Cd2AsI (P3m1, no. 156) was studied in PBE+D3(BJ), where its bulk modulus B_0 equals 28 GPa.
Within r²SCAN, B2 TiCu (remark: doubtful: it includes the strain energy of another functional's geometry) is found to have a heat of formation of -0.10 eV/atom. When TiCu (P4/nmm) is measured, the formation enthalpy is -22.25 kJ/mol (calorimetry).
Within PET-OMat-S (machine-learned potential), LaLuO3 (lanthanum lutetium oxide) (P3m1, no. 156) (under biaxial strain of +2% in the (0001) plane, other dimensions fixed) is found to have an energy relative to the unstrained structure of 12.05 meV atom⁻¹ and a mean biaxial stress (tension positive) of 6.269 GPa.
AuCuIn4 (I422, no. 97) was studied in PBEsol, where its heat of formation equals -0.10 eV/atom.
Within MACE-MPA-0 (machine-learned potential), bütschliite K2CaC2O6 ((10-10)-plane biaxial strain: -3%) is found to have an atomic volume of 14.0 Å³ per atom. In the lab, unstrained K2CaC2O6 (R-3m) shows a volume of 13.80 Å³/atom (diffraction).
Within r²SCAN, cubic perovskite cesium magnesium fluoride is found to have a Poisson's ratio (Voigt–Reuss–Hill average) of 0.255, a longitudinal sound speed in the polycrystalline material of 5.233 km s⁻¹, a polycrystalline transverse sound velocity of 2.999 km s⁻¹ and a Θ_D (elastic) of 405.3 K.
Ga3Al2As3Sb2 (I-4m2) was studied in PBEsol, where its atomic volume equals 25.6 Å³ per atom.
MgZn (P63/mmc) (+1% biaxial strain in the (0001) plane) was studied in CHGNet 0.3.0 (machine-learned potential), where its energy relative to the unstrained structure equals 0.533 meV atom⁻¹ and its mean biaxial stress (tension positive) equals 0.424 GPa.
ordered PbS0.25Se0.25Te0.5 (P2/m, no. 10) was studied in PBE, where its unit-cell parameter a equals 7.761 angstrom, its b-axis lattice constant equals 4.481 angstrom, its c equals 7.765 angstrom, its theoretical density equals 7.793 g cm⁻³, its average nearest-neighbor distance ⟨d_NN⟩ equals 3.115 angstrom and its cell angle beta (conventional cell) equals 109.5 °.
Within r²SCAN, Zr4Al3C6 (P63/mmc, no. 194) (uniaxial strain ∥ [11-20]: +1%) is found to have an atomic volume of 12.4 Å³ per atom.
HfNiPb5 (P4/mmm, no. 123) was studied in MACE-MPA-0 (machine-learned potential) (remark: without LO-TO splitting), where its highest optical phonon frequency at Γ equals 105 cm⁻¹.
Within PET-OMat-S (machine-learned potential), TiTaSi4 (P21/m, no. 11) (P21/m ordering, 33% unlike pairs) is found to have an atomic volume of 14.7 Å³ per atom.
Ca2Ta2O7 (calcium pyrotantalate) (Fd-3m, no. 227) ((111)-plane biaxial strain: -0.75%) was studied in CHGNet 0.3.0 (machine-learned potential), where its atomic volume equals 13.2 Å³ per atom. When unstrained Ca2Ta2O7 (Fd-3m) is measured, the volume is 12.67 Å³/atom (diffraction).
Within r²SCAN, PtPdSi2 (Pmn21) (-3% uniaxial strain along [010]) is found to have an electronic DOS in a window of about ±0.2 eV centered on the Fermi energy of 0.225 states/eV per atom, an energy relative to the unstrained structure of 10.07 meV atom⁻¹ and a uniaxial normal stress (compression negative) of -7.175 GPa.
HgGa2S4 (Ama2) (+2.4% biaxial strain in the (001) plane) was studied in r²SCAN, where its unit-cell parameter a equals 7.956 angstrom, its b-axis lattice constant equals 7.994 angstrom, its c equals 10.32 angstrom, its theoretical density equals 4.740 g cm⁻³, its average nearest-neighbor distance ⟨d_NN⟩ equals 2.310 angstrom and its shortest S–neighbor distance in the first coordination shell equals 2.223 angstrom. In the lab, unstrained HgGa2S4 (defect chalcopyrite, I-4) shows a density of 5 g/cm³.
Within GFN1-xTB (tight binding), SnGeSi4N8 (R3m) is found to have a C13 of 106.0 GPa, a C33 of 449.6 GPa and a C44 of 160.5 GPa.